Calculated properties

Calculations on As2BaMnNi (I-4m2) (all spins aligned parallel) with PBEsol yield an average volume per atom of 20 Å^3/atom.
With SevenNet-l3i5 (machine-learned potential), we obtain for Bi3O2S4Sb (Cm) (external pressure of 4.5 GPa) an average volume per atom of 21 Å^3/atom.
With PBEsol, we obtain for Al2Ir3Ta (P4/mmm) an average volume per atom of 14 Å^3/atom.
Calculations on CoCu3Nb4Ti4W4 (P-43m) with HSE06 yield an average volume per atom of 16 Å^3/atom.
Calculations on Al2As5In6Sb3 (R3m) with SOGGA yield an average volume per atom of 29 Å^3/atom.
With PET-OMAD-S (machine-learned potential), we obtain for V4W (I4/m) (-1% isotropic strain within the (001) plane) an average volume per atom of 13 Å^3/atom.
Calculations on KRbSe2O8F2 (P1) (-2% biaxial strain in the (010) plane) with HSE06 yield an average volume per atom of 17 Å^3/atom.
With EAM (force field), we obtain for AlCu3Ni (I4mm) (external pressure of 7.5 GPa) (remark: doubtful: it relaxed to a cell whose proportions differ from the given one's by over 8%) an average volume per atom of 12 Å^3/atom.
With r2SCAN, we obtain for AsIn5Sb4 (R3m) an average volume per atom of 34 Å^3/atom.
Calculations on In3AlN2Sb2 (Amm2) with PBEsol yield an average volume per atom of 22 Å^3/atom.
Calculations on TaTiSi4 (P2/c) (+1.5% biaxial strain in the (100) plane) with PET-OMat-S (machine-learned potential) yield an average volume per atom of 15 Å^3/atom.
Calculations on PbHg6Te7 (R3m) with PBEsol yield an average volume per atom of 36 Å^3/atom.
Calculations on α-B with PBEsol yield an average volume per atom of 7 Å^3/atom. When it is measured, the volume is 7.32 Å³/atom (diffraction).
Calculations on ClCsO3 (R3m) with PBEsol yield an average volume per atom of 19 Å^3/atom. Experiment gives it a volume of 19.67 Å³/atom (298 K, diffraction).
With rVV10, we obtain for C6H2F4O2 (P21/c) (at 3 GPa) an average volume per atom of 9 Å^3/atom.
With PBEsol, we obtain for Mg2O8SrV2 (R3m) an average volume per atom of 12 Å^3/atom.
With PET-OMat-S (machine-learned potential), we obtain for Li2Na2O2S2Ti (C2/m) (external pressure of 8 GPa) an average volume per atom of 13 Å^3/atom.
Calculations on Br8C12N4S2 (C2/m) with r2SCAN+rVV10 yield an average volume per atom of 18 Å^3/atom.
Calculations on Ca2Co2CuO5 (Amm2) (+2% isotropic strain within the (001) plane) with PET-OMat-S (machine-learned potential) yield an average volume per atom of 13 Å^3/atom.
Calculations on C2Si7Sn (Imm2) with rMS-RPBEl yield an average volume per atom of 15 Å^3/atom.
With PBEsol, we obtain for Nb5PdTaTi (Immm) an average volume per atom of 17 Å^3/atom.
With r2SCAN, we obtain for Al2Cu12LiMg (Imm2) (+0.8% isotropic strain within the (010) plane) an average volume per atom of 12 Å^3/atom.
With PBEsol, we obtain for PTi (Fm-3m) an average volume per atom of 15 Å^3/atom.
Calculations on As4O7S (P-1) (external pressure of 3 GPa) with r2SCAN+D3(BJ) yield an average volume per atom of 14 Å^3/atom.
Calculations on alpha-CTa2 (P-3m1) (external pressure of 5 GPa) with PET-OMat-S (machine-learned potential) yield an average volume per atom of 14 Å^3/atom. Experiment gives CTa2 (P-3m1) at ambient pressure a volume of 13.77 Å³/atom (293 K, diffraction).
With MACE-MPA-0 (machine-learned potential), we obtain for Co6Mn5Si (Immm) an average volume per atom of 12 Å^3/atom.
With r2SCAN, we obtain for In3AuAl3Ge2 (P-62m) (-2.4% biaxial strain in the (10-10) plane) an average volume per atom of 20 Å^3/atom.
With PET-OMat-S+D3(BJ) (machine-learned potential), we obtain for InAlTeS2 (Cm) an average volume per atom of 25 Å^3/atom.
With HSE06, we obtain for MgGa2S4 (R3m) an average volume per atom of 19 Å^3/atom. When MgGa2S4 (C2/c) is measured, the volume is 20.81 Å³/atom (diffraction).
With r2SCAN, we obtain for Fe2MnNi2Pt (P4mm) (remark: doubtful) an average volume per atom of 13 Å^3/atom.
Calculations on CsPCl6 (F-43m) with SCAN yield an average volume per atom of 33 Å^3/atom.
Calculations on rock-salt ZnO (Fm-3m) with LDA yield an average volume per atom of 9 Å^3/atom. When ZnO (P63mc) is measured, the volume is 11.90 Å³/atom (293 K, diffraction).